Calculated properties

DFT-HSE06 run on MoGeSi (Fdd2, No. 43) finished: volume = 14.1 Å³ per atom
PET-OMAD-S (machine-learned potential) run on In3GaAs2Bi2 (Pmm2) finished: volume = 31.3 Å³ per atom
DFT-PBEsol run on YNi2Si2 (I4/mmm, No. 139), +1% equibiaxial strain in (110) finished: volume = 14.7 Å³ per atom [measured: unstrained YNi2Si2 (I4/mmm): volume 14.97 Å³/atom (diffraction)]
DFT-PBEsol run on Pt2Co5NiGe4 (Fmm2, No. 42) finished: volume = 12.7 Å³ per atom
GAM run on Al2Cu2S2TeSe (Cm) finished: volume = 21.7 Å³ per atom
DFT-PBEsol run on Ta2W2Re (I4mm) finished: volume = 16.1 Å³ per atom
r2SCAN+D3(BJ) run on BeCdSn2P4 (I-4, No. 82) finished: volume = 22.2 Å³ per atom
mBEEF run on Mo2Nb3N5 (P-6m2) finished: volume = 10.4 Å³ per atom
HISS run on YTaGe (P4/nmm) finished: volume = 21.0 Å³ per atom
DFT (LDA) run on Cu2ZnSiSSe3 (Cm, No. 8) finished: volume = 19.5 Å³ per atom
HSEsol+SOC run on HfTiB4 (P6/mmm, No. 191), superlattice with a 1 + 1 repeat finished: volume = 9.0 Å³ per atom
vdW-DF2 run on SrZnPd4 (Cmmm, No. 65) finished: volume = 20.6 Å³ per atom
DFT-HSE06 run on tungsten(III) chloride (R-3c, No. 167) (remark: doubtful: a missing or small moment may come from starting with too little spin, or none) finished: volume = 21.1 Å³ per atom
DFT-r2SCAN run on K3Y2LuTe6 (C2/m, No. 12) finished: volume = 35.3 Å³ per atom
DFT-PBEsol run on AlRh6Si4 (P-6m2) finished: volume = 13.7 Å³ per atom
HSEsol run on WMoRu6 (P-6m2, No. 187) finished: volume = 13.5 Å³ per atom
SevenNet-l3i5 (machine-learned potential) run on Cd2HgZnTe2SeS (Pmm2, No. 25) finished: volume = 30.4 Å³ per atom
DFT-r2SCAN run on LiIrBi2O6 (R3, No. 146) finished: volume = 12.6 Å³ per atom
HSE12s run on dhcp palladium, under uniaxial strain of +0.8% in the [11-20] direction finished: volume = 14.8 Å³ per atom [measured: unstrained Pd (Fm-3m): volume 14.71 Å³/atom (diffraction)]
rVV10 run on Sb2S2Te (R3m, No. 160) finished: volume = 27.8 Å³ per atom
r2SCAN-L run on CdSn2Se2Te (P3m1), -1.5% biaxial strain in the (0001) plane finished: volume = 27.7 Å³ per atom
MACE-MPA-0 (machine-learned potential) run on FeAgO4 (I-4, No. 82) finished: volume = 16.0 Å³ per atom
PET-OMat-S+D3(BJ) (machine-learned potential) run on 3R-WS2 (R3m), +4.5% biaxial strain in the (0001) plane finished: volume = 18.8 Å³ per atom [measured: unstrained WS2 (R3m): volume 17.74 Å³/atom (diffraction)]
DFT-r2SCAN run on AgHg2InSe2S2 (Cm, No. 8) finished: volume = 27.0 Å³ per atom